Computed values

| compound | space group | system | functional | remark | result | lab value |
|---|---|---|---|---|---|---|
| Sc2Te3 | P21/m | - | r2SCAN | - | calculated smallest direct gap 0.670 eV | - |
| Cs2CaCd2S4 | C2/m | constrained to the Cs2CaCd2Se4 lattice | PBEsol | - | calculated smallest direct gap 1.804 eV | - |
| Cu2CdSiO3Se | Cm | - | HSE06 | doubtful | calculated smallest direct gap 0.874 eV | - |
| BaSr5SSe3Te2 | Cm | -0.8% [100] uniaxial strain | SOGGA | - | calculated smallest direct gap 1.690 eV | - |
| PtSe2I6 | P-1 | constrained to the PtSe2Br6 lattice | HSE06+D3(BJ) | - | calculated smallest direct gap 1.542 eV | - |
| Ba2Ag5YSe5S | Cm | - | HSE06 | - | calculated smallest direct gap 2.048 eV; directional harmonic mean hole mass ⟨1/mh*⟩⁻¹ 0.555 m_e | - |
| Hg2AsI2 | P-1 | pressurized to 6 GPa | LDA | - | calculated smallest direct gap 1.209 eV | - |
| MgH2CdO2Cl2 | P3m1 | - | evGW0@r²SCAN | - | calculated smallest direct gap 5.621 eV | - |
| NaCl-type BaO | - | pressurized to 1 GPa | TASK | - | calculated smallest direct gap 3.288 eV | BaO (NaCl type, Fm-3m) at ambient pressure: smallest direct gap = 3.98 eV (single crystal, 2 K, direct gap at X point) |
| Ga3AlP2As2 | Fmm2 | shear strain of +1.8% between the [010] and [001] directions | TM | doubtful: the cell isn't fully relaxed | calculated smallest direct gap 1.364 eV | - |
| AlB3N4 | P-43m | pressurized to 16 GPa | DD-RSH-CAM | - | calculated smallest direct gap 5.876 eV | - |
| In3Al2P3As2 | Imm2 | - | HSE06 | - | calculated smallest direct gap 1.799 eV | - |
| B1 YN | - | shear strain of +1.2% between the [001] and [110] directions | HSE06 | - | calculated smallest direct gap 1.510 eV; strain energy per atom 0.890 meV atom⁻¹; shear stress 1.634 GPa | unstrained YN (Fm-3m): smallest direct gap = 1.45 eV (powder, optical absorption edge) |
| C40 CrSi2 | P6222 | - | WC | - | calculated smallest direct gap 0.543 eV | smallest direct gap = 0.67 eV (optical absorption) |
| SiO2 | C2 | under biaxial strain of -2.4% in the (010) plane, other dimensions fixed | GW (G₀W₀@HSE06) | - | calculated smallest direct gap 9.351 eV | unstrained SiO2 (P42/mnm): optical gap = 8.75 eV (single crystal, 290 K, optical absorption threshold) |
| Cs2CoS2F | P-3m1 | - | r²SCAN+rVV10 | - | calculated smallest direct gap 1.413 eV | - |
| Ba2CaWO6 | I4/m | - | RS-DDH | - | calculated smallest direct gap 4.839 eV | optical gap = 3.6 eV (at room temperature, from the onset of optical absorption) |
| Ti3Si4C7 | R3m | - | PBEsol | - | calculated smallest direct gap 1.165 eV | - |
| Sr2SnO4 | Pbam | constrained to the Ca2SnO4 lattice | DD-RSH-CAM | - | calculated smallest direct gap 6.415 eV | unstrained Sr2SnO4 (Cmce): optical gap = 4.6 eV (roughly, at an unstated temperature, by optical absorption) |
| Cs2GeCl5Br | I4mm | - | r2SCAN | - | calculated smallest direct gap 2.201 eV | - |
| CsTl2TaO4 | Cm | - | TPSS | - | calculated smallest direct gap 3.582 eV | - |
| half-Heusler YPdSb | - | under biaxial strain of -3.6% in the (001) plane, other dimensions fixed | B3LYP | - | calculated smallest direct gap 1.809 eV | - |
| Rb2PdF3Cl | Amm2 | +4.5% shear strain between [001] and [010] | r2SCAN | - | calculated smallest direct gap 2.019 eV | - |
| ordered RuAl0.75In2.25 | P1 | - | r2SCAN | doubtful: the gap is so narrow that the bands may be crossed or inverted | calculated smallest direct gap 0.694 eV | - |